DFT results

With PBE, we obtain for InGaBi2Se6 (P-6m2) an atomic volume of 30 A^3/atom.
With PET-MAD-S 1.6 (machine-learned potential), we obtain for InYN2 (P4/mmm) a formation energy per atom of -1.0 eV/atom.
With PBEsol, we obtain for Hf2TiNb4N7 (Imm2) (+2.25% shear strain between [100] and [001]) a mean nearest-neighbour distance of 2.150 Å, a shortest Hf–X distance (X in the first shell) of 2.154 Å and a largest Hf–ligand distance in the first coordination shell of 2.203 Å.
Calculations on PtCoSi2 (P4/mmm) with PET-OMat-S (machine-learned potential) (remark: doubtful: it relaxed to a cell whose proportions differ from the given one's by over 8%) yield a single-crystal elastic constant C44 of 15.29 GPa, a polycrystalline Poisson's ratio ν (Hill average) of 0.466, a longitudinal sound speed in the polycrystalline material of 4.480 km s⁻¹, a shear sound speed (polycrystalline) of 1.130 km s⁻¹ and a θD^el of 164.9 K.
With HSE06, we obtain for CdHgSeTe (R3m) a theoretical band gap of 0.4 eV.
Calculations on MgBaLi4Si2 (Pmm2) (-3.6% biaxial (100) strain at constant perpendicular cell length) with PBEsol (remark: doubtful: the average over energy may be far from the value at the Fermi level itself, and can even change the other way) yield a density of states within about 0.2 eV of the Fermi energy of 0.163 states/eV per atom.
Calculations on β-SbO2 with PBEsol yield a theoretical minimum direct band gap of 2.282 eV. Measurements on SbO2 (Pna21) find a band gap of 3.26 eV (powder, UV-vis absorption at room temperature).
With rigid-ion Morse (force field), we obtain for SnSiO4 (Cmmm) (+1.2% biaxial strain in the (010) plane) (remark: without LO-TO splitting) a highest optical phonon frequency at Γ of 918 1/cm.
Calculations on TaLaSr2O6 (Pmm2) with HSE06 yield a theoretical band gap of 3.8 eV.
With LDA, we obtain for AuAsSSe (R3m) (at 3 GPa) a theoretical band gap of 0.3 eV.
Calculations on VTaO5 (Pm) (at 4.5 GPa) with PET-MAD-S 1.6 (machine-learned potential) yield an atomic volume of 12 A^3/atom. Measurements on VTaO5 (Pnma) at ambient pressure find a volume of 16.19 Å³/atom (diffraction).
Calculations on LiInBiCl (P-6m2) with RPBE (remark: doubtful) yield a density of states within about 0.2 eV of the Fermi energy of 0.892 states/eV per atom.
Calculations on a free-standing 2D crystal of GaGeTe with PBE yield a lattice parameter a of 4.117 Å, a mean nearest-neighbour distance of 2.546 Å and a z_max − z_min of the atomic positions of 8.302 Å.
Calculations on Sn2ZrGeO8 (Cmm2) with HSE06@PBE yield a theoretical minimum direct band gap of 3.649 eV.
With PBE, we obtain for CsO3Cl (R3m) (+1.5% biaxial (11-20) strain at constant perpendicular cell length) (remark: without LO-TO splitting) a highest optical phonon frequency at Γ of 877 1/cm.
With MACE-MPA-0 (machine-learned potential), we obtain for 4H-SiC (initial structure: P63mc, variant 1) a formation energy per atom of -0.3 eV/atom. Experimentally, it has a formation enthalpy of -66.6 kJ/mol (4H).
With PBEsol, we obtain for W2CoMnO8 (P2) (under uniaxial strain of -0.75% in the [001] direction) a largest O–ligand distance in the first coordination shell of 2.126 Å and a strain averaged over the two transverse directions of 0.239 %.
Calculations on ScAl3O6 (P-3m1) with MACE-MPA-0 (machine-learned potential) yield a formation energy per atom of -3.2 eV/atom.
Calculations on Zn2CoTi (Fm-3m) with MACE-MPA-0 (machine-learned potential) yield a single-crystal elastic constant C11 of 106.5 GPa, a single-crystal elastic constant C12 of 140.7 GPa and a single-crystal elastic constant C44 of 105.7 GPa.
Calculations on ZnMg3O4 (Pm-3m) ((001) in-plane biaxial strain of +1%) with PBE (remark: without LO-TO splitting) yield a highest optical phonon frequency at Γ of 515 1/cm.
Calculations on MoReO6 (P4/mmm) ((001) in-plane biaxial strain of +1%) with CHGNet 0.3.0 (machine-learned potential) yield an E_strained − E_unstrained of 4.187 meV per atom and a mean in-plane normal stress in the tension-positive convention of 4.535 GPa.
With vdW-DF2, we obtain for NiCoFeMn (Pmm2) a magnetic moment per atom of 0.0 μB per atom. In the lab, NiCoFeMn (fcc, Fm-3m) shows a saturation moment per atom of 0.19 μB (as-cast, not at 0 K).
Calculations on cristobalite-type BPO4 (under uniaxial strain of -0.5% in the [100] direction) with r2SCAN yield an E_strained − E_unstrained of 0.223 meV per atom and a uniaxial normal stress (compression negative) of -0.631 GPa.
With PET-MAD-S 1.6 (machine-learned potential), we obtain for omega-Ti an atomic volume of 17 A^3/atom. When Ti (P63/mmc) is measured, the volume is 17.66 Å³/atom (diffraction).
Calculations on Ag2NaSbTe4 (I-42m) with HSE06@PBE yield a theoretical minimum direct band gap of 0.848 eV.
With PBE, we obtain for alpha-cristobalite SiO2 (P4_12_12) ((001) in-plane biaxial strain of +1.2%) an E_strained − E_unstrained of 0.405 meV per atom and a mean in-plane normal stress in the tension-positive convention of 0.707 GPa.
Calculations on Ir6YCeB4 (P6/mmm) (lattice parameters set to CeYCo6B4 values) with r2SCAN yield a density of states within about 0.4 eV of the Fermi energy of 0.366 states/eV per atom.
Calculations on SnMo2TiS8 (C2/m) (+1.6% biaxial (001) strain at constant perpendicular cell length) with GFN1-xTB (tight binding) yield a density of states within about 0.4 eV of the Fermi energy of 0.698 states/eV per atom, an E_strained − E_unstrained of 2.593 meV per atom and a mean in-plane normal stress in the tension-positive convention of 1.159 GPa.
With PBE, we obtain for NbLa3O7 (Cmcm) a hole effective mass (harmonic mean over directions) of 2.218 m_0.
With PBEsol, we obtain for Ta4HfC5 (R-3m) ((0001) in-plane biaxial strain of +1%) a density of states within about 0.2 eV of the Fermi energy of 0.268 states/eV per atom, an E_strained − E_unstrained of 4.312 meV per atom and a mean in-plane normal stress in the tension-positive convention of 6.138 GPa.
With MACE-MPA-0 (machine-learned potential), we obtain for SnGeBi4Te8 (C2/m) (remark: without LO-TO splitting) a highest optical phonon frequency at Γ of 131 1/cm.
With PBE, we obtain for fluorite-type MgF2 (under uniaxial strain of -1% in the [110] direction) a theoretical minimum direct band gap of 6.814 eV. In experiments on unstrained MgF2 (P42/mnm), the band gap is 12.2 eV.